Computed values

With SevenNet-0+D3(BJ) (machine-learned potential), we obtain for octalithium plumbate (Li8PbO6) in R-3 a cell volume per atom of 9.0 Å³/atom. When it is measured, the volume is 9.24 Å³/atom (diffraction).

With PET-MAD-S 1.6 (machine-learned potential), we obtain for tungsten trisulphide (WS3) in P4/nmm a cell volume per atom of 28.3 Å³/atom.

With PET-OMAD-S+D3(BJ) (machine-learned potential), we obtain for YSc2Al2N5 in Cm a bulk modulus K of 203 GPa.

With DFT-PBEsol, we obtain for TaNb2N3 in I4/mmm a formation energy from the elements of -1.17 eV/atom.

With DFT-PBE, we obtain for KH2PO3S in Cm ((100) biaxial strain, ε = +3%) an electron effective mass m* of 0.46 m_0.

With PET-OMat-S+D3(BJ) (machine-learned potential), we obtain for ZrSiC2 in P63mc a G_VRH of 48.00 GPa, a Young's modulus (Voigt–Reuss–Hill average) of 130.9 GPa, a single-crystal elastic constant C11 of 255.9 GPa, a single-crystal elastic constant C12 of 104.2 GPa, a single-crystal elastic constant C13 of 95.91 GPa and a single-crystal elastic constant C33 of 339.9 GPa.

Calculations on AgCo in P3m1 with vdW-DF-cx yield a net magnetic moment μ of 0.82 μB/atom.

Calculations on SrSnZr2O6 in P4/mmm with SevenNet-l3i5 (machine-learned potential) yield a cell volume per atom of 14.8 Å³/atom.

With DFT-PBE, we obtain for MgInAlO4 in R3m ([1-100] axis strained uniaxially by +1%) a strain energy of 0.600 meV per atom and a uniaxial stress (tension positive) of 1.652 GPa.

Calculations on MnCoGe in P6_3/mmc ((0001) biaxial strain, ε = -2%) with DFT (LDA) yield a mean density of states in a window of roughly ±0.2 eV centred on E_F of 0.761 states/eV per atom, a spin polarization near E_F of -12.94 % and a highest spin magnetic moment among all atomic sites of 2.773 Bohr magnetons. Experimentally, MnCoGe (hexagonal Ni2In-type, P63/mmc) has an ordered moment of 2.4 μB (for Mn, NMR).

With DFT-PBEsol, we obtain for InGa2AlO6 in R3 a lowest zone-center optical phonon frequency (negative if imaginary) of 149.7 cm-1, a one-third of the trace of the high-frequency dielectric tensor of 4.257, an orientationally averaged refractive index in the long-wavelength limit of 2.063 and a birefringence (n_e − n_o) of -0.026.

Calculations on InAl2N3 in P3m1 with MACE-MPA-0 (machine-learned potential) yield a G_VRH of 87.03 GPa, a Young's modulus (Voigt–Reuss–Hill average) of 224.3 GPa, a single-crystal elastic constant C11 of 317.3 GPa, a single-crystal elastic constant C12 of 112.0 GPa, a single-crystal elastic constant C13 of 89.83 GPa and a single-crystal elastic constant C33 of 375.8 GPa.